Simulation summary

formula, space group, system, functional, remark, result, expt.
ScIn3O6, #146, -, DFT-PBEsol, -, conduction-band effective mass 0.27 m_0, -
W2Mo2Se7Te, #156, -, HSEsol, -, calculated largest gap near E_F 1.094 eV; calculated HOMO-LUMO gap 1.094 eV, -
BeCl2, #164, "free-standing 2D crystal, layer count 4", HSE06@PBE, -, calculated smallest direct gap 7.650 eV, -
In3AlGaAsSb4, #8, -, DFT-PBE, -, cell volume per atom 32 Å^3/atom, -
AlB2-type ScB2, #191, -, AM05, doubtful: it includes the strain energy of another functional's geometry, E_form -0.9 eV atom⁻¹, "formation enthalpy -307 kJ/mol, or -1.06 eV/atom (298 K, solute-solvent drop calorimetry)"
LiAgReI6, #146, -, optB88-vdW, -, max. atomic spin moment m_s 2.257 μB, -
GeNiSi(110) surface, #216, 9.8 Å thin film, DFT-PBE, -, D(E) averaged from about 0.2 eV below to about 0.2 eV above E_F 0.350 states/eV per atom, -
AlB2N2P(100) surface, #44, 3.8 Å thin film, DFT-r2SCAN, doubtful, vacuum work function 5.4 eV, -
NaH(001) surface, #225, 12.0 Å thin film, HSE06@PBE, -, calculated smallest direct gap 4.865 eV, -
Cd6S3SeTe2, #156, "P at the Te position (site 1 of 2), 1 out of 6", PET-OMat-S (machine-learned potential), -, substitution energy 1.1 eV, -
rock-salt CsCl(001) surface, #225, 3.4 Å thin film, DFT-PBEsol, -, calculated band gap E_g 4.5 eV, bulk CsCl (Pm-3m): band gap 8.0 eV
AlAs, -, "(110)-oriented film, with a thickness of about 12 Å", DFT-r2SCAN, -, length of lattice vector a 4.014 Å; lattice parameter b 5.676 Å; mean nearest-neighbour distance 2.437 Å; vertical distance between the top and bottom atoms 10.47 Å, -
Ba6SiGeO10, #121, -, HSE06@PBE, -, calculated band gap E_g 4.8 eV, -
LiMgAs, F-43m, "(110) surface, 8.8 Å film", HSE06@PBE, -, calculated band gap E_g 2.2 eV, -
SrAlGeH(11-20) surface, #156, 8.5 Å thin film, GLLB-SC, -, calculated band gap E_g 1.4 eV, -
GeSc2Se2Te2, Imm2, -, DFT-PBE, -, E_form -1.0 eV atom⁻¹, -
Bi3Sb3Se8S, -, sheet, PBEsol+D3(BJ), doubtful: it includes the strain energy of another functional's geometry, E_mix (reference: BiSbS3 and BiSbSe3 sheets of the same type) -0.571 meV/atom, -
niccolite (NiAs), -, "(11-20) surface, 7.3 Å thin film", DFT-PBE, -, mean nearest-neighbour distance 2.361 Å; film thickness measured between the outermost atomic centers 5.609 Å; shortest interatomic distance d_min 2.318 Å, -
Hf9W4S, #194, -, DFT-PBEsol, -, length of lattice vector a 8.596 Å; lattice parameter c 8.493 Å, -
ZrN(10-10) surface, #194, 5.5 Å thin film, PET-MAD-S 1.6 (machine-learned potential), -, surface energy per unit area 2.2 J/m^2, -
Nb5VSn2, P-4m2, -, PET-MAD-S 1.6 (machine-learned potential), -, cell volume per atom 18 Å^3/atom, -
Al4TeSeS2, Pm, -, DFT (LDA), -, cell volume per atom 25 Å^3/atom, -
In5NP3As, #44, -, DFT-PBEsol, -, Debye temperature Θ_D from the average sound velocity 282.3 K, -
InGa2Al2AsP4, #8, -, GFN1-xTB (tight binding), -, cell volume per atom 23 Å^3/atom, -